First-principles data

EAM (force field) run on NiCo3Fe4 (space group P4/mmm), P4/mmm ordered phase, 50% dissimilar pairs finished: V/N = 11 Å³/atom
DFT (PBEsol) run on InPt2P (space group Pmn2_1), uniaxially strained by +1% along [001] finished: V/N = 17 Å³/atom
DFT (PBE) run on Ti2ZnMgO6 (space group R3), (0001) biaxial strain, ε = +0.5% finished: V/N = 11 Å³/atom
DFT (r2SCAN) run on NbTiO4 (space group Pca2_1), (100) biaxial strain, ε = -3.6% (remark: doubtful) finished: V/N = 11 Å³/atom
DFT (PBE) run on Cu3Au-type Pt3Sc finished: V/N = 16 Å³/atom [experiment: volume = 15.45 Å³/atom (diffraction)]
MACE-MPA-0 (machine-learned potential) run on ferroelectric LiTaO3 (space group R3c), started as Cc finished: V/N = 11 Å³/atom [experiment: volume = 10.57 Å³/atom (293 K, diffraction)]
SevenNet-l3i5 (machine-learned potential) run on PZO (space group Pnma) finished: V/N = 15 Å³/atom [experiment: PbZrO3 (Pbam): volume = 14.27 Å³/atom (100 K, diffraction)]
DFT (PBE) run on LaBi2O4Br (space group P4/mmm) finished: V/N = 19 Å³/atom
DFT (PBEsol) run on ordered In0.75Ga0.25N (space group Amm2) finished: V/N = 14 Å³/atom
DFT (PBEsol) run on Zr2HfO6 (space group C2) finished: V/N = 25 Å³/atom
r2SCAN+D3(BJ) run on LiCuS (space group F-43m), at 12 GPa finished: V/N = 12 Å³/atom
PET-OMat-S (machine-learned potential) run on Ni6CSi2 (space group P-62m) finished: V/N = 10 Å³/atom
SevenNet-0 (machine-learned potential) run on Al2Ga3InN6 (space group Cm) finished: V/N = 12 Å³/atom
PET-OMAD-S+D3(BJ) (machine-learned potential) run on In4PSb3 (space group Cm), +0.8% biaxial strain in the (010) plane finished: V/N = 31 Å³/atom
PET-MAD-S 1.6 (machine-learned potential) run on high quartz (silicon dioxide), (11-20) biaxial strain, ε = +2% finished: V/N = 14 Å³/atom [experiment: unstrained SiO2 (P6222): volume = 13.23 Å³/atom (diffraction)]
DFT (PBEsol) run on BaAl4 (space group I4/mmm) finished: V/N = 23 Å³/atom
rigid-ion Morse (force field) run on ordered Sn0.5Si0.5O2 (space group Cc), uniaxially strained by +1.2% along [010] (remark: doubtful: it relaxed to a cell whose proportions differ from the given one's by over 8%) finished: V/N = 17 Å³/atom
MACE-MPA-0 (machine-learned potential) run on RuLaSr2O6 (space group R-3), (11-20) biaxial strain, ε = +1.5% finished: V/N = 15 Å³/atom
PET-MAD-S 1.6 (machine-learned potential) run on BAl3N4 (space group P3m1) finished: V/N = 9 Å³/atom
DFT (PBEsol) run on CsCl-type silver(I) bromide (space group Pm-3m) finished: V/N = 21 Å³/atom [experiment: AgBr (Fm-3m): volume = 24.04 Å³/atom (diffraction)]
DFT (PBE) run on NiPtFe2 (space group P2/m), uniaxially strained by +1.5% along [010] finished: V/N = 13 Å³/atom
MACE-MPA-0+D3(BJ) (machine-learned potential) run on Cs3As (space group Fm-3m), at 2 GPa finished: V/N = 37 Å³/atom [experiment: Cs3As (P63cm) at ambient pressure: volume = 46.77 Å³/atom (293 K, diffraction)]
LAK run on Zr5CN4 (space group C2/m) finished: V/N = 13 Å³/atom
PET-OMAD-S (machine-learned potential) run on TiIr3O8 (space group C2/m) finished: V/N = 11 Å³/atom